Relaxed structures from a DFT study of interstitial Cr in LiNbO3 (R3c)

They can include metastable forms and reference structures, such as a clean host or a free molecule. Learned potentials proposed many of the starting structures, and made any amorphous part.

A periodic cell (CrLi16Nb16O48), relaxed in r2SCAN with forces of up to 0.18 eV/Å left:
81
Lattice="-5.1376 -8.8986 0 -10.2753 0 0 -5.1376 -2.9662 -9.2559" pbc="T T T"
Nb -17.871 -10.361 -8.614
Nb -12.921 -10.293 -8.617
Nb -15.436 -6.023 -8.601
Nb -10.277 -5.934 -8.455
O -9.376 -10.508 -7.752
O -14.543 -10.568 -7.666
O -17.293 -8.824 -7.66
O -14.415 -7.315 -7.663
O -6.807 -6.135 -7.663
O -14.672 -4.435 -7.736
O -6.789 -2.873 -7.726
O -12.182 -8.841 -7.647
O -9.301 -7.311 -7.603
O -11.964 -6.097 -7.61
O -9.576 -4.398 -7.606
O -11.843 -2.832 -7.647
Li -10.28 -8.889 -6.959
Li -7.724 -4.485 -6.971
Li -12.817 -4.446 -6.966
Li -15.415 -8.904 -6.903
Nb -5.155 -2.96 -6.607
Nb -12.857 -7.397 -6.204
Nb -7.716 -7.438 -6.207
Nb -10.253 -2.966 -6.205
O -11.044 -10.375 -5.352
O -8.361 -5.874 -5.357
O -5.996 -4.427 -5.371
O -13.751 -3.012 -5.364
O -16.068 -10.319 -5.331
O -13.857 -8.76 -5.33
O -8.71 -8.814 -5.336
O -16.316 -7.628 -5.324
O -11.188 -7.607 -5.339
O -13.56 -5.848 -5.336
O -11.283 -4.302 -5.347
O -8.561 -3.141 -5.33
Li -10.273 -5.921 -4.669
Li -17.912 -10.335 -4.645
Li -12.911 -10.342 -4.636
Li -15.402 -6.037 -4.631
Cr -5.144 -2.999 -4.208
Nb -10.331 -9.015 -3.973
Nb -7.533 -4.44 -4.004
Nb -12.948 -4.318 -4
Nb -15.415 -8.9 -3.885
O -11.971 -9.057 -3.033
O -6.836 -9.098 -3.038
O -9.63 -7.42 -3.031
O -14.734 -7.342 -3.03
O -6.726 -5.841 -3.021
O -11.884 -5.745 -3.029
O -9.302 -4.637 -3.023
O -4.432 -4.512 -3.034
O -12.148 -2.907 -3.029
O -6.822 -2.822 -3.038
O -4.188 -1.572 -3.044
O -9.266 -1.375 -3.032
Li -12.834 -7.373 -2.323
Li -7.749 -7.424 -2.326
Li -10.244 -2.995 -2.337
Nb -10.289 -5.903 -1.83
Li -5.148 -2.966 -1.846
Nb -5.151 -5.917 -1.587
Nb -7.689 -1.486 -1.595
Nb -2.58 -1.501 -1.588
O -8.43 -8.866 -0.755
O -13.739 -6.076 -0.753
O -8.671 -2.869 -0.757
O -13.514 -8.841 -0.736
O -11.288 -7.267 -0.731
O -6.144 -7.293 -0.729
O -8.618 -6.149 -0.73
O -10.93 -4.382 -0.737
O -3.567 -2.855 -0.653
O -11.175 -1.669 -0.73
O -5.832 -4.389 -0.645
O -6.029 -1.661 -0.645
Li -15.408 -8.891 -0.193
Li -10.277 -8.873 -0.008
Li -12.824 -4.458 -0.004
Li -7.727 -4.457 -0.011

A periodic cell (CrLi16Nb16O48, atomic moments summing to 3.7 μB), relaxed in r2SCAN with forces of up to 0.29 eV/Å left:
81
Lattice="-5.1376 -8.8986 0 -10.2753 0 0 -5.1376 -2.9662 -9.2559" pbc="T T T"
Nb -17.912 -10.392 -8.629
Nb -12.877 -10.376 -8.634
Nb -15.408 -6.007 -8.626
Nb -10.261 -5.963 -8.485
O -14.549 -10.542 -7.667
O -9.399 -10.488 -7.737
O -14.417 -7.331 -7.678
O -14.678 -4.453 -7.691
O -6.786 -2.905 -7.734
O -11.871 -2.842 -7.654
O -17.318 -8.852 -7.625
O -12.191 -8.887 -7.613
O -9.287 -7.323 -7.614
O -11.971 -6.106 -7.616
O -6.792 -6.11 -7.645
O -9.618 -4.415 -7.566
Li -10.281 -8.88 -6.966
Li -12.807 -4.465 -6.955
Li -7.731 -4.491 -6.972
Li -15.415 -8.909 -6.917
Nb -5.128 -2.961 -6.611
Nb -12.857 -7.425 -6.274
Nb -7.648 -7.44 -6.281
Nb -10.219 -2.919 -6.28
O -10.971 -10.387 -5.294
O -16.11 -10.301 -5.326
O -8.699 -8.752 -5.285
O -13.851 -8.75 -5.306
O -16.291 -7.596 -5.334
O -11.173 -7.611 -5.348
O -13.548 -5.884 -5.323
O -8.388 -5.862 -5.347
O -11.295 -4.257 -5.312
O -6.083 -4.289 -5.291
O -13.803 -3.11 -5.296
O -8.585 -3.114 -5.332
Li -17.945 -10.36 -4.669
Li -10.28 -5.923 -4.71
Li -12.872 -10.343 -4.649
Li -15.409 -5.977 -4.641
Cr -5.149 -2.966 -4.161
Nb -10.279 -8.857 -3.985
Nb -12.774 -4.48 -4.001
Nb -7.739 -4.534 -3.997
Nb -15.413 -8.935 -3.944
O -4.346 -4.455 -3.069
O -6.838 -2.925 -3.068
O -4.262 -1.52 -3.069
O -11.951 -9.064 -3.024
O -6.846 -9.09 -3.029
O -9.603 -7.389 -2.991
O -14.767 -7.343 -3.016
O -11.859 -5.834 -3.04
O -6.739 -5.816 -3.022
O -9.392 -4.6 -3.025
O -12.199 -2.946 -2.974
O -9.259 -1.385 -3.05
Li -12.871 -7.427 -2.347
Li -7.699 -7.438 -2.32
Li -10.272 -2.955 -2.331
Li -5.13 -2.973 -1.834
Nb -10.251 -5.915 -1.671
Nb -5.126 -5.914 -1.648
Nb -7.664 -1.48 -1.647
Nb -2.547 -1.499 -1.647
O -8.423 -8.838 -0.755
O -13.723 -6.084 -0.773
O -8.69 -2.848 -0.759
O -13.514 -8.856 -0.738
O -11.256 -7.258 -0.682
O -6.131 -7.242 -0.709
O -8.588 -6.099 -0.737
O -10.99 -4.394 -0.715
O -5.814 -4.391 -0.66
O -11.175 -1.668 -0.735
O -6.042 -1.671 -0.666
O -3.582 -2.79 -0.623
Li -15.408 -8.884 -0.242
Li -7.684 -4.434 -0.016
Li -2.586 -4.434 -0.017
Li -5.125 -0.011 -0.016

A periodic cell (CrLi38Nb38O114), relaxed in r2SCAN with forces of up to 0.13 eV/Å left:
191
Lattice="7.7065 10.3818 4.6279 12.8441 -1.4831 -4.6279 -5.1376 11.8649 -4.6279" pbc="T T T"
O 8.401 8.958 -7.694
O 6.139 10.496 -7.7
O 8.607 11.69 -7.689
Li 5.161 8.896 -6.954
Li 10.278 8.908 -6.947
Li 7.71 13.347 -6.94
Nb 10.304 5.923 -6.251
Nb 7.725 10.395 -6.267
Nb 2.584 10.401 -6.247
Nb 10.274 14.835 -6.241
O 12.179 3.022 -5.386
O 9.312 4.568 -5.373
O 6.838 5.748 -5.379
O 11.993 5.757 -5.38
O 4.476 7.467 -5.385
O 9.615 7.466 -5.376
O 1.581 9.031 -5.38
O 6.727 9.015 -5.389
O 11.848 9.042 -5.392
O -0.887 10.209 -5.388
O 4.266 10.225 -5.383
O 9.387 10.203 -5.374
O 1.889 11.939 -5.384
O 7.031 11.919 -5.377
O 12.153 11.936 -5.39
O 4.155 13.504 -5.388
O 9.286 13.47 -5.368
O 6.83 14.642 -5.363
O 11.958 14.673 -5.391
O 9.599 16.368 -5.316
O 11.857 17.918 -5.32
Li 2.582 7.421 -4.826
Li 12.79 7.453 -4.667
Li 10.315 2.973 -4.625
Li 7.732 7.407 -4.646
Li 0.007 11.884 -4.646
Li 5.144 11.896 -4.646
Li 10.278 11.867 -4.635
Li 7.707 16.308 -4.647
Li 12.861 16.313 -4.642
Nb 7.719 4.425 -3.957
Nb 12.967 4.446 -3.997
Nb -0.038 8.935 -3.972
Nb 5.194 8.915 -3.97
Nb 2.6 13.362 -3.963
Nb 10.283 -0.001 -3.945
Nb 10.294 8.888 -3.946
Nb 7.708 13.349 -3.929
Nb 12.854 13.346 -3.947
Nb -2.56 13.358 -3.945
Nb 10.281 17.796 -3.857
Nb 15.423 17.788 -3.929
O 8.601 -0.181 -3.073
O 5.829 1.543 -3.053
O 10.973 1.523 -3.065
O 3.565 3.064 -3.069
O 8.725 3.086 -3.074
O 6.04 4.26 -3.069
O 3.319 5.945 -3.108
O 8.396 5.98 -3.072
O 13.711 6.063 -3.076
O 0.923 7.506 -3.1
O 6.137 7.54 -3.068
O 11.3 7.521 -3.079
O -1.688 8.734 -3.068
O 8.615 8.714 -3.077
O 3.475 8.784 -3.113
O 0.687 10.434 -3.066
O 5.847 10.446 -3.067
O 10.971 10.432 -3.06
O -1.569 11.991 -3.077
O 3.576 11.99 -3.069
O 8.706 11.977 -3.065
O 13.832 11.984 -3.067
O 0.911 13.169 -3.075
O 6.033 13.168 -3.052
O 11.172 13.165 -3.073
O 16.3 13.153 -3.072
O -1.879 14.913 -3.078
O 3.249 14.903 -3.075
O 8.392 14.889 -3.053
O 13.537 14.89 -3.072
O 6.138 16.431 -3.071
O 3.476 17.631 -3.067
O 13.745 17.609 -3.058
O 13.834 3.061 -3.045
O 11.243 4.264 -3.044
O 13.73 8.742 -3.046
O 16.074 10.387 -3.048
O 11.262 16.415 -3.019
O 16.414 16.432 -3.05
O 0.966 16.494 -3.046
O 8.596 17.637 -3.019
O 10.987 19.334 -3.019
Li -0.028 5.892 -2.359
Li 5.186 5.926 -2.354
Li 7.727 1.496 -2.325
Li 10.308 5.913 -2.348
Li 2.57 10.414 -2.345
Li 7.725 10.377 -2.321
Li 12.854 10.385 -2.312
Li 5.125 14.836 -2.325
Li 10.277 14.814 -2.325
Li 15.426 14.815 -2.325
Li 0.011 14.856 -2.346
Li 7.705 19.292 -2.326
Li 15.413 5.933 -1.887
Nb 2.564 7.411 -1.914
Nb 10.323 3.013 -1.66
Nb 15.437 11.818 -1.651
Nb 2.513 16.326 -1.665
Nb -0.019 2.956 -1.64
Nb 5.143 2.984 -1.624
Nb 7.734 7.399 -1.637
Nb 12.861 7.416 -1.616
Nb 17.987 7.403 -1.616
Nb 10.289 11.847 -1.64
Nb 0.012 11.89 -1.639
Nb 5.131 11.854 -1.625
Nb 7.692 16.309 -1.618
Nb 12.866 16.295 -1.619
Nb 5.123 20.764 -1.641
O 1.667 2.759 -0.764
O 4.443 4.528 -0.751
O 9.597 4.524 -0.758
O 1.673 5.95 -0.751
O 11.877 6.041 -0.765
O 6.712 6.066 -0.754
O 9.408 7.242 -0.76
O 17.284 8.944 -0.768
O 7.055 8.956 -0.765
O 19.555 10.481 -0.764
O 1.676 11.677 -0.751
O 17.108 11.679 -0.756
O 9.593 13.402 -0.764
O 14.761 13.388 -0.758
O 1.565 14.944 -0.761
O 6.706 14.94 -0.753
O 11.87 14.927 -0.757
O 4.217 16.117 -0.761
O 9.379 16.13 -0.751
O 7.003 17.856 -0.756
O 1.892 0.052 -0.746
O 4.148 1.617 -0.748
O 6.811 2.808 -0.747
O 14.524 7.236 -0.688
O 4.269 7.345 -0.747
O 1.806 8.93 -0.738
O 12.173 8.954 -0.743
O 4.141 10.479 -0.75
O 9.291 10.502 -0.746
O 14.416 10.5 -0.739
O 6.811 11.677 -0.747
O 11.956 11.685 -0.749
O 4.447 13.387 -0.748
O 1.898 17.869 -0.741
O 4.152 19.402 -0.749
O 1.677 20.583 -0.741
Li 2.584 4.36 -0.041
Li 7.693 4.473 -0.006
Li 5.205 8.942 -0.049
Li 10.288 8.9 -0.009
Li 15.418 8.909 -0.018
Li 2.565 13.326 -0.003
Li 7.697 13.34 -0.017
Li 12.876 13.332 -0.016
Li 5.116 17.778 -0.02
Cr 2.572 7.394 0.395
Nb 5.083 6.027 0.629
Nb 2.527 10.303 0.645
Nb 10.282 5.93 0.682
Nb 7.699 10.377 0.68
Nb 12.855 10.383 0.698
Nb 5.114 14.842 0.663
Nb 10.274 14.779 0.658
O 3.533 8.834 1.548
O 6.011 10.185 1.547
O 3.313 5.86 1.554
O 5.846 7.476 1.578
O 10.967 7.475 1.557
O 8.697 9.015 1.568
O 13.847 9.022 1.573
O 11.169 10.204 1.562
O 8.388 11.915 1.552
O 6.127 13.479 1.553
O 8.608 14.646 1.556
O 5.814 16.375 1.556
Li 7.711 7.41 2.315
Li 5.124 11.854 2.281
Li 10.273 11.856 2.308
Li 7.712 10.376 4.62

A periodic cell (CrLi16Nb16O48), relaxed in r2SCAN with forces of up to 0.20 eV/Å left:
81
Lattice="-5.1376 -8.8986 0 -10.2753 0 0 -5.1376 -2.9662 -9.2559" pbc="T T T"
Li -12.84 -7.422 -9.253
Li -10.305 -11.797 -9.212
Li -17.913 -7.415 -9.224
Li -10.319 -3.025 -9.222
Nb -17.977 -10.371 -8.771
Nb -10.323 -6.066 -8.553
Nb -15.261 -5.898 -8.552
Nb -12.933 -10.295 -8.54
O -9.307 -10.576 -7.656
O -17.336 -8.91 -7.657
O -11.886 -2.782 -7.657
O -12.188 -8.823 -7.604
O -14.407 -7.289 -7.593
O -6.77 -6.166 -7.628
O -11.955 -6.14 -7.598
O -9.649 -4.411 -7.625
O -6.694 -2.779 -7.615
O -14.556 -10.497 -7.547
O -9.329 -7.357 -7.54
O -14.652 -4.407 -7.533
Li -10.332 -8.96 -6.981
Li -15.435 -8.823 -6.96
Li -12.76 -4.475 -6.965
Li -7.701 -4.45 -7.013
Li -17.987 -10.382 -6.327
Nb -7.656 -7.327 -6.294
Nb -10.243 -3.057 -6.296
Nb -5.215 -2.955 -6.271
Nb -12.849 -7.423 -6.112
O -11.327 -4.32 -5.364
O -16.346 -10.464 -5.277
O -10.932 -10.299 -5.342
O -8.449 -8.934 -5.286
O -13.874 -8.769 -5.254
O -16.304 -7.645 -5.345
O -11.169 -7.64 -5.256
O -13.506 -5.855 -5.267
O -8.411 -5.888 -5.325
O -6.122 -4.345 -5.334
O -8.609 -3.131 -5.325
O -13.729 -2.84 -5.264
Li -12.819 -10.31 -4.607
Li -15.366 -6 -4.605
Li -10.357 -5.939 -4.602
Nb -10.043 -8.969 -3.954
Cr -2.563 -1.47 -4.05
Nb -15.596 -9.053 -3.948
Nb -7.702 -4.442 -3.923
Nb -12.881 -4.24 -3.937
O -11.89 -9.165 -3.006
O -14.822 -7.362 -3.014
O -9.565 -7.401 -3.018
O -6.729 -5.791 -3.001
O -11.816 -5.723 -3.018
O -9.365 -4.643 -3.012
O -4.229 -4.578 -3.026
O -7.039 -2.933 -2.998
O -9.337 -1.368 -3.009
O -6.962 -8.947 -2.843
O -11.989 -2.852 -2.845
O -4.172 -1.541 -2.842
Li -12.841 -7.414 -2.677
Li -7.76 -7.322 -2.215
Li -5.19 -3.054 -2.212
Li -10.17 -2.977 -2.217
Nb -5.126 -6.033 -1.684
Nb -10.355 -5.899 -1.669
Nb -7.641 -1.405 -1.685
Nb -2.567 -1.484 -1.427
O -13.604 -8.847 -0.752
O -11.242 -7.358 -0.771
O -13.711 -6.055 -0.755
O -8.617 -6.133 -0.704
O -10.921 -4.413 -0.653
O -5.8 -4.393 -0.704
O -8.707 -2.841 -0.7
O -6.14 -7.247 -0.65
O -6.079 -1.698 -0.644
O -8.447 -8.863 -0.531
O -3.517 -2.884 -0.538
O -11.153 -1.605 -0.535

A periodic cell (CrLi16Nb16O48), relaxed in HSE06 with forces of up to 0.22 eV/Å left:
81
Lattice="-5.1376 -8.8986 0 -10.2753 0 0 -5.1376 -2.9662 -9.2559" pbc="T T T"
Nb -17.875 -10.362 -8.597
Nb -12.919 -10.295 -8.599
Nb -15.434 -6.011 -8.581
Nb -10.277 -5.933 -8.464
O -14.497 -10.605 -7.658
O -9.325 -10.561 -7.717
O -12.23 -8.854 -7.651
O -17.344 -8.845 -7.658
O -14.407 -7.256 -7.656
O -6.771 -6.169 -7.67
O -14.74 -4.447 -7.708
O -11.828 -2.782 -7.65
O -6.769 -2.804 -7.693
O -9.292 -7.258 -7.609
O -11.921 -6.131 -7.612
O -9.624 -4.419 -7.607
Li -10.275 -8.889 -6.987
Li -7.723 -4.482 -7.002
Li -12.818 -4.445 -6.997
Li -15.413 -8.904 -6.931
Nb -5.16 -2.958 -6.551
Nb -12.855 -7.395 -6.199
Nb -7.718 -7.437 -6.203
Nb -10.249 -2.968 -6.198
O -8.325 -5.901 -5.353
O -6.052 -4.429 -5.381
O -13.744 -3.074 -5.358
O -16.019 -10.34 -5.332
O -10.986 -10.336 -5.341
O -8.717 -8.752 -5.332
O -13.863 -8.708 -5.331
O -16.357 -7.663 -5.326
O -11.228 -7.626 -5.333
O -13.503 -5.871 -5.331
O -11.281 -4.256 -5.34
O -8.604 -3.176 -5.323
Li -17.915 -10.331 -4.679
Li -12.904 -10.341 -4.666
Li -15.397 -6.044 -4.664
Li -10.271 -5.916 -4.673
Cr -5.153 -3.022 -4.216
Nb -10.334 -8.993 -3.955
Nb -7.521 -4.445 -4
Nb -12.943 -4.314 -3.99
Nb -15.415 -8.902 -3.888
O -4.185 -1.488 -3.053
O -11.935 -9.089 -3.024
O -6.793 -9.133 -3.034
O -14.784 -7.37 -3.024
O -9.685 -7.435 -3.027
O -6.716 -5.798 -3.018
O -11.864 -5.689 -3.013
O -9.265 -4.69 -3.007
O -4.366 -4.576 -3.038
O -12.197 -2.92 -3.025
O -6.895 -2.85 -3.041
O -9.26 -1.321 -3.029
Li -10.236 -2.999 -2.361
Li -12.832 -7.365 -2.342
Li -7.756 -7.425 -2.348
Li -5.148 -2.968 -1.872
Nb -10.293 -5.885 -1.803
Nb -5.156 -5.923 -1.581
Nb -7.692 -1.481 -1.591
Nb -2.576 -1.499 -1.586
O -13.471 -8.86 -0.729
O -8.372 -8.889 -0.745
O -11.312 -7.205 -0.729
O -6.153 -7.249 -0.721
O -8.663 -6.197 -0.72
O -13.796 -6.115 -0.736
O -10.871 -4.39 -0.731
O -5.791 -4.408 -0.655
O -8.683 -2.803 -0.745
O -3.577 -2.808 -0.665
O -11.218 -1.696 -0.72
O -6.068 -1.69 -0.652
Li -15.406 -8.889 -0.185
Li -10.277 -8.862 -0.043
Li -12.82 -4.46 -0.038
Li -7.736 -4.459 -0.047

A periodic cell (CrLi16Nb16O48), relaxed in HSE06 with forces of up to 0.16 eV/Å left:
81
Lattice="-5.1376 -8.8986 0 -10.2753 0 0 -5.1376 -2.9662 -9.2559" pbc="T T T"
Nb -17.862 -10.37 -8.621
Nb -12.912 -10.291 -8.627
Nb -15.431 -6.002 -8.578
Nb -10.277 -5.932 -8.457
O -9.337 -10.55 -7.755
O -14.491 -10.61 -7.667
O -17.341 -8.846 -7.662
O -14.401 -7.257 -7.651
O -14.721 -4.436 -7.734
O -6.766 -2.818 -7.722
O -12.217 -8.866 -7.648
O -9.28 -7.261 -7.621
O -11.918 -6.139 -7.605
O -6.759 -6.139 -7.65
O -9.617 -4.416 -7.616
O -11.846 -2.791 -7.647
Li -10.258 -8.889 -6.988
Li -7.72 -4.466 -6.978
Li -12.822 -4.449 -6.984
Li -15.415 -8.908 -6.932
Nb -5.154 -2.941 -6.612
Nb -12.87 -7.415 -6.216
Nb -7.702 -7.447 -6.226
Nb -10.249 -2.951 -6.223
O -8.351 -5.914 -5.367
O -11.262 -4.273 -5.367
O -10.923 -10.374 -5.307
O -16.033 -10.335 -5.34
O -8.707 -8.75 -5.33
O -13.854 -8.729 -5.339
O -16.344 -7.645 -5.332
O -11.209 -7.642 -5.332
O -13.494 -5.905 -5.329
O -6.054 -4.288 -5.328
O -8.624 -3.169 -5.321
O -13.834 -3.118 -5.324
Li -17.941 -10.363 -4.688
Li -12.876 -10.364 -4.658
Li -15.417 -5.975 -4.667
Li -10.278 -5.918 -4.664
Cr -5.153 -2.98 -4.175
Nb -7.683 -4.524 -3.985
Nb -12.81 -4.388 -3.983
Nb -15.418 -8.898 -3.898
Nb -10.316 -8.872 -3.942
O -4.39 -4.506 -3.069
O -6.852 -2.861 -3.062
O -4.251 -1.485 -3.083
O -11.916 -9.076 -3.029
O -6.796 -9.137 -3.043
O -14.788 -7.364 -3.041
O -9.616 -7.425 -3.02
O -11.841 -5.808 -2.957
O -6.74 -5.793 -3.001
O -9.389 -4.683 -2.975
O -12.184 -2.926 -3.006
O -9.258 -1.317 -3.039
Li -12.845 -7.404 -2.308
Li -7.72 -7.418 -2.321
Li -10.247 -2.974 -2.331
Nb -10.33 -5.855 -1.75
Li -5.156 -2.967 -1.835
Nb -5.142 -5.888 -1.617
Nb -7.678 -1.511 -1.619
Nb -2.565 -1.51 -1.597
O -8.367 -8.887 -0.77
O -13.782 -6.117 -0.761
O -8.694 -2.822 -0.766
O -13.456 -8.885 -0.749
O -11.299 -7.259 -0.697
O -6.139 -7.221 -0.737
O -8.654 -6.188 -0.703
O -10.918 -4.379 -0.683
O -3.581 -2.796 -0.67
O -11.222 -1.685 -0.717
O -5.778 -4.403 -0.649
O -6.073 -1.705 -0.648
Li -15.391 -8.871 -0.224
Li -10.269 -8.889 -0.038
Li -12.847 -4.452 -0.02
Li -7.721 -4.455 -0.049

A periodic cell (CrLi16Nb16O48, net moment 4 μB), relaxed in HSE06 with forces of up to 0.17 eV/Å left:
81
Lattice="-5.1376 -8.8986 0 -10.2753 0 0 -5.1376 -2.9662 -9.2559" pbc="T T T"
Nb -17.901 -10.393 -8.624
Nb -12.877 -10.374 -8.627
Nb -15.416 -6.014 -8.618
Nb -10.257 -5.958 -8.488
O -14.5 -10.584 -7.661
O -9.364 -10.542 -7.723
O -14.405 -7.269 -7.669
O -14.737 -4.46 -7.682
O -6.766 -2.848 -7.72
O -17.385 -8.87 -7.605
O -12.238 -8.897 -7.617
O -9.276 -7.265 -7.611
O -6.759 -6.15 -7.638
O -11.927 -6.149 -7.613
O -9.676 -4.438 -7.557
O -11.862 -2.794 -7.649
Li -10.275 -8.882 -6.996
Li -12.803 -4.475 -6.985
Li -7.734 -4.491 -6.996
Li -15.415 -8.911 -6.947
Nb -5.128 -2.964 -6.597
Nb -12.854 -7.427 -6.268
Nb -7.652 -7.443 -6.277
Nb -10.211 -2.915 -6.282
O -10.932 -10.395 -5.297
O -16.055 -10.302 -5.314
O -13.858 -8.697 -5.311
O -8.718 -8.69 -5.275
O -16.339 -7.626 -5.329
O -11.21 -7.645 -5.336
O -13.481 -5.904 -5.325
O -8.342 -5.872 -5.333
O -6.105 -4.26 -5.291
O -11.317 -4.198 -5.279
O -8.634 -3.157 -5.325
O -13.827 -3.143 -5.291
Li -17.943 -10.354 -4.7
Li -12.871 -10.348 -4.675
Li -15.395 -5.981 -4.674
Li -10.278 -5.916 -4.725
Cr -5.153 -2.968 -4.156
Nb -10.287 -8.861 -3.979
Nb -12.766 -4.465 -3.997
Nb -7.727 -4.541 -3.994
Nb -15.418 -8.941 -3.949
O -4.317 -4.488 -3.081
O -6.88 -2.937 -3.074
O -4.257 -1.479 -3.079
O -11.918 -9.092 -3.021
O -6.804 -9.134 -3.016
O -14.822 -7.36 -3.016
O -9.659 -7.416 -2.976
O -11.854 -5.774 -3.023
O -6.738 -5.776 -3.016
O -9.343 -4.641 -3.013
O -12.244 -2.957 -2.958
O -9.25 -1.327 -3.044
Li -12.876 -7.425 -2.37
Li -7.698 -7.452 -2.34
Li -10.262 -2.956 -2.35
Li -5.127 -2.977 -1.835
Nb -10.245 -5.91 -1.671
Nb -5.129 -5.919 -1.646
Nb -7.665 -1.479 -1.642
Nb -2.541 -1.503 -1.643
O -13.776 -6.12 -0.764
O -8.696 -2.791 -0.757
O -13.466 -8.872 -0.74
O -8.364 -8.855 -0.747
O -6.142 -7.198 -0.712
O -8.634 -6.143 -0.721
O -10.927 -4.397 -0.696
O -5.768 -4.41 -0.666
O -11.215 -1.696 -0.722
O -6.079 -1.698 -0.664
O -11.282 -7.185 -0.649
O -3.597 -2.743 -0.621
Li -15.402 -8.88 -0.269
Li -10.258 -8.903 -0.049
Li -7.681 -4.434 -0.046
Li -2.58 -4.436 -0.045

A periodic cell (CrLi16Nb16O48), relaxed in DD-RSH-CAM with forces of up to 0.17 eV/Å left:
81
Lattice="-5.1376 -8.8986 0 -10.2753 0 0 -5.1376 -2.9662 -9.2559" pbc="T T T"
Nb -17.903 -10.359 -8.58
Nb -12.897 -10.335 -8.576
Nb -15.417 -5.978 -8.565
Nb -10.274 -5.93 -8.462
O -14.491 -10.608 -7.668
O -9.292 -10.556 -7.693
O -12.25 -8.859 -7.672
O -17.345 -8.844 -7.668
O -14.403 -7.242 -7.668
O -6.756 -6.175 -7.679
O -14.758 -4.457 -7.701
O -11.821 -2.765 -7.667
O -6.764 -2.781 -7.695
O -9.283 -7.244 -7.621
O -11.905 -6.139 -7.62
O -9.635 -4.422 -7.615
Li -10.275 -8.9 -6.962
Li -7.707 -4.472 -6.986
Li -12.824 -4.438 -6.98
Li -15.416 -8.899 -6.926
Nb -5.146 -2.952 -6.502
Nb -12.855 -7.405 -6.21
Nb -7.716 -7.435 -6.209
Nb -10.254 -2.964 -6.205
O -6.137 -4.388 -5.356
O -16.019 -10.345 -5.337
O -10.968 -10.298 -5.338
O -13.868 -8.704 -5.339
O -8.705 -8.734 -5.346
O -16.361 -7.659 -5.332
O -11.236 -7.629 -5.34
O -13.482 -5.901 -5.341
O -8.329 -5.92 -5.347
O -11.268 -4.254 -5.34
O -13.729 -3.162 -5.326
O -8.635 -3.181 -5.335
Li -17.941 -10.356 -4.692
Li -12.886 -10.347 -4.676
Li -15.402 -6.011 -4.688
Li -10.265 -5.916 -4.634
Cr -5.176 -3.006 -4.217
Nb -10.333 -8.959 -3.951
Nb -7.57 -4.464 -3.983
Nb -12.885 -4.366 -3.964
Nb -15.417 -8.899 -3.897
O -4.301 -4.617 -3.072
O -6.973 -2.871 -3.064
O -4.172 -1.434 -3.08
O -11.918 -9.107 -3.006
O -6.774 -9.15 -3.036
O -14.808 -7.378 -3.027
O -9.691 -7.431 -3.046
O -6.716 -5.771 -3
O -11.845 -5.699 -3.042
O -9.286 -4.713 -3.03
O -12.214 -2.942 -3.004
O -9.263 -1.293 -3.027
Li -10.225 -3.003 -2.354
Li -12.815 -7.366 -2.329
Li -7.762 -7.415 -2.337
Li -5.152 -2.957 -1.841
Nb -10.272 -5.888 -1.725
Nb -5.149 -5.93 -1.591
Nb -7.703 -1.474 -1.596
Nb -2.572 -1.49 -1.599
O -8.351 -8.875 -0.754
O -11.32 -7.191 -0.75
O -8.71 -2.79 -0.758
O -13.461 -8.871 -0.72
O -6.145 -7.224 -0.72
O -8.669 -6.205 -0.739
O -13.795 -6.137 -0.744
O -10.864 -4.401 -0.746
O -5.75 -4.407 -0.682
O -3.597 -2.772 -0.684
O -11.243 -1.706 -0.717
O -6.091 -1.72 -0.67
Li -15.408 -8.883 -0.143
Li -10.283 -8.865 -0.054
Li -7.719 -4.456 -0.055
Li -12.831 -4.447 -0.032

A periodic cell (CrLi16Nb16O48, net moment 2 μB), relaxed in DD-RSH-CAM:
81
Lattice="-5.1376 -8.8986 0 -10.2753 0 0 -5.1376 -2.9662 -9.2559" pbc="T T T"
Nb -17.861 -10.368 -8.628
Nb -12.887 -10.355 -8.583
Nb -15.427 -5.975 -8.572
Nb -10.268 -5.927 -8.438
O -14.497 -10.623 -7.672
O -9.294 -10.558 -7.743
O -17.343 -8.85 -7.671
O -12.257 -8.871 -7.677
O -14.397 -7.239 -7.665
O -6.749 -6.153 -7.662
O -14.758 -4.446 -7.735
O -11.828 -2.781 -7.658
O -6.783 -2.805 -7.727
O -9.263 -7.252 -7.633
O -11.909 -6.157 -7.624
O -9.628 -4.428 -7.595
Li -10.273 -8.904 -6.955
Li -12.839 -4.457 -6.966
Li -15.41 -8.9 -6.941
Li -7.687 -4.469 -6.947
Nb -5.128 -2.898 -6.574
Nb -7.692 -7.451 -6.231
Nb -12.877 -7.415 -6.228
Nb -10.27 -2.946 -6.222
O -10.899 -10.207 -5.448
O -13.489 -5.915 -5.353
O -8.33 -5.922 -5.38
O -11.301 -4.258 -5.353
O -16.04 -10.342 -5.35
O -13.866 -8.718 -5.346
O -8.681 -8.72 -5.333
O -16.343 -7.651 -5.339
O -11.227 -7.587 -5.348
O -6.113 -4.209 -5.349
O -13.828 -3.204 -5.256
O -8.67 -3.175 -5.317
Li -17.976 -10.376 -4.685
Li -12.842 -10.357 -4.691
Li -15.414 -5.964 -4.71
Li -10.259 -5.918 -4.641
Nb -10.341 -8.851 -3.985
Nb -7.673 -4.526 -4.008
Cr -5.176 -2.955 -4.047
Nb -15.414 -8.907 -3.9
Nb -12.811 -4.444 -3.94
O -9.65 -7.394 -3.054
O -4.223 -1.387 -3.073
O -6.782 -9.165 -3.046
O -11.905 -9.092 -3.05
O -14.818 -7.411 -3.01
O -11.853 -5.772 -3.047
O -6.697 -5.742 -3.002
O -9.41 -4.694 -2.981
O -4.184 -4.709 -3.011
O -12.233 -2.957 -3.008
O -6.918 -2.84 -3.013
O -9.263 -1.305 -3.034
Li -12.82 -7.415 -2.304
Li -7.724 -7.424 -2.342
Li -10.252 -2.98 -2.328
Li -5.189 -2.96 -1.752
Nb -10.234 -5.848 -1.699
Nb -5.142 -5.93 -1.591
Nb -7.685 -1.525 -1.624
Nb -2.587 -1.49 -1.614
O -13.421 -8.876 -0.754
O -8.358 -8.87 -0.77
O -8.72 -2.803 -0.768
O -11.31 -7.216 -0.737
O -6.162 -7.235 -0.732
O -13.797 -6.162 -0.731
O -8.666 -6.176 -0.728
O -10.915 -4.41 -0.701
O -5.741 -4.42 -0.662
O -3.611 -2.764 -0.687
O -11.252 -1.715 -0.737
O -6.095 -1.726 -0.633
Li -15.375 -8.903 -0.222
Li -10.284 -8.889 -0.064
Li -7.696 -4.448 -0.03
Li -2.578 -4.445 -0.02
